DFT results

According to r²SCAN, inverse perovskite Ti₃InN has a G-modulus of 68.6 GPa and a Young's modulus of 179 GPa.
According to r²SCAN, Er₇Au₂ (C2/c, monoclinic) has a D_calc of 10.34 g/cc and a total density of states (TDOS) at EF of 0.64 per eV per atom.
According to HSE06, Cs2(OH)Cl (P21/m) has a calculated band gap of 5.22 eV.
According to PBEsol, from the optical spectrum, NdSbTe (P4/nmm, tetragonal) (wavelength: 633, thickness: 10) has an intraband plasma frequency of 4.37 eV.
Experiment gives SrHfO3 (Pnma) a formation enthalpy of -426.26 kcal/mol (298 K). At the r²SCAN level, SrHfO3 (Im-3) shows a formation enthalpy of -3.64 eV atom⁻¹.
According to r2SCAN+U, Cs3NiO2(O2)2 (C2/m) has a D_calc of 3.95 g/cc and an energy relative to competing phases of 15 meV atom⁻¹.
At the r²SCAN level, RbAg₂VS₄ (I4̄2m, tetragonal) shows a V/N of 24.1 Å³ per atom.
Experimentally, KCrF3 (C2/m) has an ordered moment of 3.34 μB (for Cr, at 10 K, by neutron diffraction, on a polycrystal). According to r2SCAN+U, KCrF₃ (I4/mcm, tetragonal) has a maximum atomic magnetic moment μ_max of 3.10 μ_B, a μ_0M_s of 0.00 T and a magnetic energy difference ΔE = E_other − EFM (lowest-energy other order) of -2.8 meV per magnetic atom.
At the RPBE against the same mixture level, BaBe(OH)₄ (I4cm, tetragonal) (compare: mixture) shows a ΔE_RPBE vs. competing-phase mixture of 40 meV atom⁻¹.
According to r²SCAN, NaLiCu₂S₂ (Pmc2₁, orthorhombic) has a net magnetization of 0.00 μB/atom.
According to r²SCAN, ScMn6Si6 (P6/mmm) has a formation enthalpy of -0.43 eV atom⁻¹.
According to r²SCAN, h-W₂N₃ has a net magnetization of 0.00 μB/atom.
According to the RPA on the volume (on PBEsol's orbitals), Cs₂PbSnTe₄ (I4̄2m, tetragonal) has a V0 (RPA) of 40.82 Å³ per atom.
According to r²SCAN, MnTcBr₆ (R3, rhombohedral) has a calculated band gap of 1.09 eV.
At the r²SCAN level, ScAgGe (P-62m) shows an incompressibility of 103 GPa.
At the r2SCAN+rVV10 level, Cs₂FeCl₄ (Pnma, orthorhombic) (remark: the magnetic order is undecided) shows a net magnetization of 0.00 μB/atom.
In experiments on Ti3Co (phase not stated), the band gap is 0 eV (a metal, no gap). According to PBE, Ti₃Co (Cmcm, orthorhombic) has a calculated band gap of 0.00 eV.
According to PBE, Nb2Co4GaSn (R-3m) has a D_calc of 9.03 g/cc, an energy relative to competing phases of 66 meV atom⁻¹, an E_coh of 5.20 eV atom⁻¹ and a total density of states (TDOS) at EF of 0.81 per eV per atom.
According to r²SCAN, ZrNi₄Sn (F4̄3m, cubic) has a maximum atomic magnetic moment μ_max of 0.21 μ_B, a μ_0M_s of 0.09 T, a magnitude of the spin polarisation of the Fermi-level density of states of 24 % and a magnetic energy difference ΔE = E_other − EFM (lowest-energy other order) of 5 meV per magnetic atom.
Experiment gives CoO (halite, Fm-3m) a density of 6.45 g/cm³ (calculated from molar volume). At the r2SCAN+U+rVV10 level, CoO (P4₂/mnm, tetragonal) shows a D_calc of 5.02 g/cc and an energy relative to competing phases of 70 meV atom⁻¹.
According to r2SCAN+U with spin-orbit coupling, CrF3 (P42/mnm) has a canting angle of 0.01 degrees and a weak FM moment per magnetic site of 0.000 μ_B.
According to r²SCAN, Ti₅Sn (P6̄2m, hexagonal) has a net magnetization of 0.07 μB/atom.
According to r²SCAN, LiNbN₂ (Pc, monoclinic) has a formation enthalpy of -1.08 eV atom⁻¹.
According to r2SCAN+rVV10, TlAg4VO4 (F-43m) has a V/N of 16.2 Å³ per atom.
According to r²SCAN, Na3AsF6 (C2/m) has a formation enthalpy of -2.66 eV atom⁻¹.
According to r²SCAN, CdNi₂O₄ (I4₁/amd, tetragonal) (remark: the magnetic order is undecided) has a maximum atomic magnetic moment μ_max of 0.87 μ_B, a μ_0M_s of 0.31 T, a magnitude of the spin polarisation of the Fermi-level density of states of 100 % and a magnetic energy difference ΔE = E_other − EFM (lowest-energy other order) of 4 meV per magnetic atom.
At the r2SCAN+U level, LiAlV₄O₆ (C2, monoclinic) shows a V/N of 9.5 Å³ per atom.
According to r2SCAN+U, CsFeTiO4 (Ima2) has a maximum atomic magnetic moment μ_max of 3.69 μ_B, a μ_0M_s of 0.00 T and a magnetic energy difference ΔE = E_other − EFM (lowest-energy other order) of -213 meV per magnetic atom.
At the r²SCAN level, MnCo₂As (Cmcm, orthorhombic) shows a formation enthalpy of -0.20 eV atom⁻¹.
According to r2SCAN+U+rVV10, MnVO₄ (C2/c, monoclinic) has a maximum atomic magnetic moment μ_max of 3.32 μ_B, a μ_0M_s of 0.00 T and a magnetic energy difference ΔE = E_other − EFM (lowest-energy other order) of -2 meV per magnetic atom.
According to r2SCAN+rVV10, KCd₄Sb₃ (R3̄m, rhombohedral) has a D_calc of 5.82 g/cc, an energy relative to competing phases of -7 meV atom⁻¹ and an E_coh of 2.07 eV atom⁻¹.
According to HSE06, TlFeCl₃F (Pm, monoclinic) has a maximum atomic magnetic moment μ_max of 3.93 μ_B, a μ_0M_s of 0.00 T and a magnetic energy difference ΔE = E_other − EFM (lowest-energy other order) of -49 meV per magnetic atom.